Computed values

Within HSE, orthorhombic AgZnGaTe<sub>3</sub> (C222<sub>1</sub>, #20) is found to have a calculated smallest direct band-gap energy E<sub>g</sub>,dir of 1.39 eV.
triclinic Hf<sub>3</sub>SnO<sub>8</sub> (P1, #1) was studied in HSE, where its calculated smallest direct band-gap energy E<sub>g</sub>,dir equals 5.38 eV.
orthorhombic CuInSeS (I2<sub>1</sub>2<sub>1</sub>2<sub>1</sub>, #24) was studied in HSE, where its calculated smallest direct band-gap energy E<sub>g</sub>,dir equals 0.98 eV. In the lab, CuInSeS (alloy, I-42d) shows a band gap of 1.2 eV.
monoclinic KYGe<sub>2</sub>O<sub>6</sub> (C2/c, #15) was studied in HSE, where its calculated smallest direct band-gap energy E<sub>g</sub>,dir equals 5.50 eV, its calculated SOC-corrected band gap equals 5.49 eV, its crystal density equals 4.24 g/cm3 and its formation energy with respect to competing phases equals -9 meV/atom.
trigonal NaAlP<sub>2</sub>S<sub>6</sub> (P-31c, #163) was studied in HSE, where its calculated smallest direct band-gap energy E<sub>g</sub>,dir equals 3.94 eV.
orthorhombic CsLuCdTe<sub>3</sub> (Cmcm, #63) was studied in HSE, where its calculated smallest direct band-gap energy E<sub>g</sub>,dir equals 2.27 eV.
orthorhombic Ag<sub>2</sub>HgSiSe<sub>2</sub>S<sub>2</sub> (Pmn2<sub>1</sub>, #31) was studied in HSE, where its calculated smallest direct band-gap energy E<sub>g</sub>,dir equals 1.12 eV and its calculated SOC-corrected band gap equals 1.12 eV.
Within HSE, Ba2ZnAs2 (Ibam) is found to have a calculated smallest direct band-gap energy E<sub>g</sub>,dir of 1.36 eV and a calculated SOC-corrected band gap of 1.14 eV.